{"compound": "HfRu2Si2", "space_group": "#139", "method": "DFT-r2SCAN", "electronic DOS in a window of about ±0.2 eV centered on the Fermi energy [states/eV per atom]": 0.303, "intraband plasma frequency ωp (isotropic average) [eV]": 5.239, "in-plane Drude plasma frequency [eV]": 4.623, "c-axis Drude plasma frequency [eV]": 6.293, "bulk resistivity × MFP, directional mean [10⁻¹⁶ Ω m²]": 13.58, "in-plane ρλ product [10⁻¹⁶ Ω m²]": 16.44}
{"compound": "PdIn2", "space_group": "#166", "method": "PET-MAD-S 1.6 (machine-learned potential)", "remark": "without LO-TO splitting", "highest Γ-point phonon frequency [1/cm]": 162}
{"compound": "zirconium(IV) nitride (Zr3N4)", "space_group": "#166", "system": "(0001)-plane biaxial strain: +1.6%", "method": "DFT-r2SCAN", "cell volume per atom [Å3/atom]": 12.5, "observed": "unstrained Zr3N4 (I-43d): volume 10.94 Å³/atom (diffraction)"}
{"compound": "RhLiCu4", "space_group": "#216", "method": "MS-B86bl", "electronic DOS in a window of about ±0.2 eV centered on the Fermi energy [states/eV per atom]": 0.371}
{"compound": "HfIn2", "space_group": "P4/mmm", "method": "TM", "electronic DOS in a window of about ±0.2 eV centered on the Fermi energy [states/eV per atom]": 0.683, "avg. Fermi velocity vF [10⁵ m/s]": 5.423}
{"compound": "K2HfTeO6", "space_group": "#225", "system": "under uniaxial strain of +1.2% in the [001] direction", "method": "r2SCAN+D3(BJ)", "E_strain [meV per atom]": 2.068, "uniaxial normal stress (compression negative) [GPa]": 4.254}
{"compound": "LiO2", "space_group": "Immm", "method": "DFT-HSE06", "remark": "doubtful", "calculated Eg^dir [eV]": 1.865}
{"compound": "alpha-magnesium antimonide", "method": "DFT-PBEsol", "remark": "without LO-TO splitting", "highest Γ-point phonon frequency [1/cm]": 246}
{"compound": "CdZn4Te5", "space_group": "#156", "system": "(0001)-plane biaxial strain: +2%, cell clamped out of plane", "method": "DFT-HSE06", "calculated Eg^dir [eV]": 1.768}
{"compound": "β-NaFeO2-type zinc germanium nitride", "method": "AM05", "cell volume per atom [Å3/atom]": 11.3, "observed": "volume 11.40 Å³/atom (diffraction)"}
{"compound": "Eu2CuZn", "space_group": "R3m", "method": "DFT (LDA)", "magnetic moment [μB per atom]": 3.60}
{"compound": "RbScC2O6", "space_group": "#148", "method": "DFT (LDA)", "calculated band gap [eV]": 3.32}